Computed values

Calculations on diantimony tritelluride in R-3m (-1.5% uniaxial strain along [11-20]) with PET-OMAD-S+D3(BJ) (machine-learned potential) yield a mean atomic volume of 29.5 Å3/atom. In experiments on unstrained Sb2Te3 (R-3m), the volume is 31.24 Å³/atom (diffraction). With rev-vdW-DF2, we obtain for TlSbPF in R3m (-0.75% uniaxial strain along [1-100]) a mean atomic volume of 23.8 Å3/atom. Calculations on Fe7Ni in C2/m with PBE yield a mean atomic volume of 11.7 Å3/atom. Calculations on Ba4CaZr5O15 in Cmmm (-1% uniaxial strain along [001]) with rigid-ion Morse (force field) yield a mean atomic volume of 14.5 Å3/atom. With PBEsol, we obtain for iridium a mean atomic volume of 14.0 Å3/atom. When it is measured, the volume is 14.15 Å³/atom (diffraction). With MACE-MPA-0 (machine-learned potential), we obtain for indium monoarsenide (-3% biaxial strain in the (001) plane) a mean atomic volume of 29.1 Å3/atom. In the lab, unstrained InAs (F-43m) shows a volume of 27.79 Å³/atom (diffraction). With PBE+D4, we obtain for Al4TeSe2S in P3m1 a mean atomic volume of 25.2 Å3/atom. With PBE+U, we obtain for NaMnIrO4 in P4322 a mean atomic volume of 12.4 Å3/atom. With LDA, we obtain for alpha-LiMgP a mean atomic volume of 17.2 Å3/atom. With rev-vdW-DF2, we obtain for zirconium(III) nitride in P63/mmc (-1% uniaxial strain along [0001]) a mean atomic volume of 12.1 Å3/atom. Experimentally, unstrained ZrN (Fm-3m) has a volume of 11.99 Å³/atom (diffraction). With PBEsol, we obtain for Sn5SeTe4 in R-3m (+1% biaxial strain in the (0001) plane) a mean atomic volume of 30.4 Å3/atom. With PBE, we obtain for NaFeNb2O6 in P4/mmm a mean atomic volume of 12.5 Å3/atom. With PBE, we obtain for In7N2P3As2 in Imm2 a mean atomic volume of 24.1 Å3/atom. Calculations on PbZnSSe in R3m with MACE-MPA-0 (machine-learned potential) (remark: doubtful: it relaxed to a cell whose proportions differ from the given one's by over 8%) yield a mean atomic volume of 25.5 Å3/atom. Calculations on VWGe4 in Pmc21 with PET-OMat-S (machine-learned potential) yield a mean atomic volume of 15.8 Å3/atom. With SevenNet-0+D3(BJ) (machine-learned potential), we obtain for CdHgSTe in P3m1 a mean atomic volume of 30.2 Å3/atom. With LDA, we obtain for InAg7S4 in C2/m a mean atomic volume of 21.8 Å3/atom. Calculations on MgGeAs2 in Pna21 with PBEsol yield a mean atomic volume of 24.7 Å3/atom. Calculations on HfZrNbN3 in Imm2 with vdW-DF-C09 yield a mean atomic volume of 11.4 Å3/atom. Calculations on Hf3ZrN4 in C2/m (-3% uniaxial strain along [010]) with PBEsol yield a mean atomic volume of 11.3 Å3/atom. Calculations on In3Ga2Al2As7 in R3m (-0.5% biaxial strain in the (0001) plane) with PBEsol yield a mean atomic volume of 24.9 Å3/atom. Calculations on Ti2CoCu in P4/mmm (-1% biaxial strain in the (100) plane) with PBE yield a mean atomic volume of 13.8 Å3/atom. With LDA, we obtain for Cu in Fm-3m (at 3 GPa) a mean atomic volume of 10.7 Å3/atom. When Cu (Fm-3m) at ambient pressure is measured, the volume is 11.79 Å³/atom (293 K, diffraction). With MACE-MPA-0 (machine-learned potential), we obtain for MgSiTa2O8 in P2 a mean atomic volume of 10.4 Å3/atom. Calculations on La2RuAlO6 in I4/m with MACE-MPA-0 (machine-learned potential) yield a mean atomic volume of 11.9 Å3/atom. Calculations on rock-salt lanthanum monoselenide in Fm-3m with PBE+D3 yield a mean atomic volume of 28.0 Å3/atom. Measurements on LaSe (Fm-3m) find a volume of 27.60 Å³/atom (diffraction). Calculations on magnesium monoxide (-0.75% uniaxial strain along [110]) with PBE+D3(BJ) yield a mean atomic volume of 9.3 Å3/atom. In experiments on unstrained MgO (Fm-3m), the volume is 9.28 Å³/atom (77 K, diffraction). With PBE+U, we obtain for Sr4Ni6WO16 in Fmm2 a mean atomic volume of 17.5 Å3/atom. Calculations on WMo4 in Fmmm with EAM (force field) yield a mean atomic volume of 15.7 Å3/atom. With PBEsol, we obtain for Sc2TiSiO7 in Cm (+0.5% uniaxial strain along [100]) a mean atomic volume of 12.2 Å3/atom. With LDA, we obtain for h-boron nitride (-3% biaxial strain in the (0001) plane) a mean atomic volume of 8.2 Å3/atom. Measurements on unstrained BN (P63/mmc) find a volume of 9.04 Å³/atom (diffraction). Calculations on In3Ga2Sb5 in Cm (+1.2% uniaxial strain along [100]) with r2SCAN yield a mean atomic volume of 32.8 Å3/atom.